Computed values

Crystal & Symmetry & Functional & Remark & Average volume per atom [Å³/atom] & observed \\
\hline
AlVTe$_2$O$_8$ & P2$_1$/c & revPBE & it relaxed far from the starting structure & 16.7 & volume 13.05 Å³/atom (298 K, diffraction) \\
Li2ZnGe & F-43m & DFT (r2SCAN) & - & 14.2 & volume 14.28 Å³/atom (diffraction) \\
CdMoTeO$_6$ & P$\bar{4}$2$_1$m & vdW-DF2 & - & 15.4 & volume 14.07 Å³/atom (293 K, diffraction) \\
Fe2P-type Pt$_2$Ge & P$\bar{6}$2m & B3LYP & - & 16.3 & - \\
α-TiAu & - & PET-MAD (a learned potential that was trained on r²SCAN), at its own relaxed structure and not DFT's & - & 16.9 & TiAu (Pm-3m): volume 17.23 Å³/atom (diffraction) \\
EuVO4 & I41/amd & PBE0 & - & 13.9 & - \\
Nb$_5$Si$_3$ & I4/mcm & revTPSS & - & 15.9 & volume 16.03 Å³/atom (diffraction) \\
B2 TiCo & Pm-3m & MS2 & - & 13.3 & - \\
ZrI$_3$ & Pmmn & DFT-PBE & - & 48.3 & ZrI3 (P63/mcm): volume 37.78 Å³/atom (diffraction) \\
scheelite LiLuF$_4$ & - & r²SCAN+D3 & - & 11.3 & - \\
chalcopyrite LiGaTe2 & I-42d & rVV10 & - & 30.7 & - \\
Eu$_3$Sb$_4$S$_9$ & Pnma & DFT (r2SCAN) & - & 24.6 & volume 24.77 Å³/atom (diffraction) \\
Heusler Co$_2$TiSi & - & r²SCANh & - & 11.7 & - \\
YNi2B2C & I4/mmm & hybrid DFT (HSE06) & - & 10.6 & - \\
HgSO$_4$ & Pmn2$_1$ & BEEF-vdW & - & 13.9 & volume 12.59 Å³/atom (diffraction) \\
CsCl-type FeAl & - & PBE0 & - & 13.4 & volume 12.32 Å³/atom (diffraction) \\
gray As & - & LAK & it relaxed far from the starting structure & 29.4 & volume 21.33 Å³/atom (78 K, diffraction) \\
Heusler Cu$_2$MnIn & - & BLYP & - & 15.8 & volume 15.02 Å³/atom (diffraction) \\
ScOs$_2$ & P6$_3$/mmc & PET-OMATPES (a learned potential that was trained on r²SCAN), at its own relaxed structure and not DFT's & - & 16.6 & - \\
full-Heusler Ni$_2$TiSn & - & DFT-PBEsol & - & 13.8 & volume 14.11 Å³/atom (diffraction) \\
PbCu$_2$O$_2$ & C2/c & LAK & - & 16.5 & volume 15.08 Å³/atom (diffraction) \\
type-II clathrate Na$_3$Si$_{17}$ & - & rev-vdW-DF2 & - & 20.1 & - \\
chalcopyrite AgFeSe2 & I-42d & DFT-PBEsol & - & 22.6 & - \\
rhombohedral TiF3 & R-3c & RPBE & - & 15.9 & volume 14.53 Å³/atom (diffraction) \\